DFT results

When the (310) surface of Zn10Ni3O16 (C2/m) (no spin) is calculated with DFT-r2SCAN (remark: may be polar), the surface energy is 1.1 J/m². When Ta2V3Si (#194) is calculated with DFT-r2SCAN, the resistivity ρ at 300 K is 72 uOhm cm. When LiHf3N4 (#221) is calculated with DFT-r2SCAN, the lowest plasma energy ħω_p over all polarisations is 5.37 eV, the ωp,mid/ωp,max (principal values) is 1, the planar-surface αs is 47 %, the visible light transmission (VLT) at 200 nm film thickness is 33 %, the Q_LSP (−ε′/ε″) at 555 nm is 0.00 and the R(555 nm) is 8 %. When natrotantite (Na2Ta4O11) is calculated with r2SCAN+U, the modulus of elasticity in shear is 57.9 GPa and the Young's modulus of elasticity is 156 GPa. We ran r2SCAN+rVV10 on Rb5SnP3 (#14) (temperature: 300) and found that its largest eigenvalue of κ_lat (r2SCAN, phonon BTE, T = 300 K) is 0.39 W/m·K, its average lattice thermal conductivity κL at room temperature without isotope scattering (Boltzmann transport equation, r2SCAN) is 0.36 W/m·K, its 4-phonon to total scattering rate ratio for heat-carrying modes (phonon BTE, r2SCAN, 300 K) is 13.5 %, its phonon mean free path at which the normalized cumulative κL reaches 0.5 (BTE with r2SCAN, T = 300 K) is 7.1 nm, its aa component of the lattice thermal conductivity tensor at room temperature (BTE with r2SCAN force constants) is 0.36 W/m·K and its BTE-calculated b-direction phonon thermal conductivity κph at room temperature in r2SCAN is 0.32 W/m·K. When InN (Pbam) is calculated with DFT-r2SCAN, the calculated minimum direct energy gap is 0.08 eV. When InN (P63mc) is measured, the band gap is 0.7 eV (photoluminescence). When Zn2GaSbSe2(010) surface (#44) is calculated with DFT-r2SCAN, the surface energy is 0.4 J/m². When Ta11Al4 (#136) is calculated with DFT-r2SCAN, the calculated band gap is 0.0 eV. We ran r2SCAN+rVV10 on Cs2CdGeSe4 (I-42m) and found that its largest eigenvalue of κ_lat (r2SCAN, phonon BTE, T = 300 K) is 2.13 W/m·K. We ran DFT-r2SCAN on Zr5Te3I (#8) and found that its density is 7.04 g cm⁻³, its signed distance to the hull of all other phases (positive above) is 64 meV/atom, its cohesive energy Ec is 4.89 eV per atom and its DOS at the Fermi level is 0.39 per eV per atom. When Au4ScGa3O8 (#194) (temperature: 300, grain: 50) is calculated with Boltzmann equation in PET-MAD, on a structure that the potential relaxed and DFT didn't, the four-phonon scattering fraction for heat-carrying phonons at room temperature (BTE, MLIP) is 11.1 %, the phonon mean free path at 50% cumulative lattice thermal conductivity at room temperature (BTE, machine-learning potential) is 67.3 nm, the aa component of the lattice thermal conductivity tensor at room temperature (phonon Boltzmann equation, ML interatomic potential) is 9.58 W/m·K, the lattice thermal conductivity κb at room temperature from BTE calculations with an ML potential is 9.58 W/m·K, the lattice thermal conductivity along [001] at room temperature obtained by solving the BTE with MLIP force constants is 18.70 W/m·K and the direction-averaged κL for 50 nm grains at room temperature from the phonon BTE with an MLIP is 5.41 W/m·K. We ran DFT-r2SCAN on AlGe2 (#51) and found that its modulus of elasticity in shear is 46 GPa and its Young's modulus of elasticity is 114 GPa. We ran r2SCAN+U on InWO4 (Cmmm) and found that its calculated minimum direct energy gap is 2.20 eV and its calculated band gap in the presence of spin-orbit coupling is 2.05 eV. We ran isotropic Eliashberg theory in r2SCAN on Ti2V7Ag3Cd4 (#123) (spin-orbit: if heavy) and found that its Tc from the isotropic Eliashberg equations using r2SCAN with any SOC correction applied is 23.1 K. When SnSb2Te4 (#10) is calculated with r2SCAN+rVV10, the density is 6.20 g cm⁻³, the signed distance to the hull of all other phases (positive above) is 39 meV/atom, the cohesive energy Ec is 2.86 eV per atom and the DOS at the Fermi level is 0.02 per eV per atom. Measurements on SnSb2Te4 (trigonal, R-3m) find a density of 6.493 g/cm³ (calculated from lattice parameters). We ran r2SCAN+rVV10 on InAl2BiSb2(11-20) surface (#156) and found that its IP is 4.8 eV. When NaHfS2 (#194) is calculated with rev-vdW-DF2 (remark: the magnetic order is undecided), the net magnetization is 0.0 μ_B/atom. When Rb4B6Sb11 (#196) is calculated with DFT-HSE06, the formation energy is -0.2 eV per atom. When Dy6MgSc2HfS14 (#10) is calculated with r2SCAN+rVV10, the bulk modulus is 90 GPa. We ran DFT-r2SCAN on Mg4P6N12Te(100) surface (#1) and found that its surface energy is 1.4 J/m². We ran r2SCAN+U on CoTaNb2O5 (Amm2) and found that its density is 7.80 g cm⁻³, its signed distance to the hull of all other phases (positive above) is 371 meV/atom and its DOS at the Fermi level is 0.21 per eV per atom. We ran r2SCAN+rVV10, at 300 K with vibrations on KC4 (#71) and found that its vibrationally corrected r²SCAN volume at room temperature is 19.45 Å3/atom. We ran DFT-r2SCAN on Sc7Ti4N12 (#1) and found that its average volume per atom is 11 Å3/atom. When Ho2Te3 (#70) is calculated with r2SCAN+rVV10, the average volume per atom is 34 Å3/atom. When NiPt2Se3 (#135) is calculated with DFT-HSE06, the average volume per atom is 19 Å3/atom. When CuO (#15) (gap: own, wavelength: 589, thickness: 30) is calculated with r2SCAN+U, the calculated blueshift of the optical absorption onset from the electronic band gap is 0.32 eV, the calculated EP at the smallest direct gap is 0.00 eV, the real part of the complex refractive index at 589 nm is 4.18 and the birefringence Δn at 589 nm is 2.278. In experiments on CuO (tenorite, C2/c), the refractive index is 2.63 (at 589 nm, single value given for biaxial crystal) and the size of the birefringence is 0.54 (single crystal). We ran Meep, on r2SCAN with the gap of HSE06 on La3Mg2Nb3O14 (#1) and found that its wire-grid extinction ratio (ER) at λ = 193 nm is 38.4 dB and its wire-grid transmittance T at λ = 193 nm is 25 %. We ran DD-r2SCANH on r-BN and found that its DD-r2SCANH minimum direct gap minus fundamental gap is 0.67 eV. When Hf2IrCuSn2 (#122) is calculated with DFT-HSE06, the formation energy is -0.7 eV per atom. We ran r2SCAN+U on ErCuO2 (P2/c) and found that its formation energy is -2.7 eV per atom. We ran DFT-r2SCAN on NaLiBrCl (R3m) and found that its bulk modulus is 19 GPa. When MgAl2O4 spinel (#227) is calculated with DFT-r2SCAN, the high-frequency dielectric constant ε∞ (r2SCAN) is 2.90. Experiment gives it an electronic permittivity of 2.96 (square of refractive index).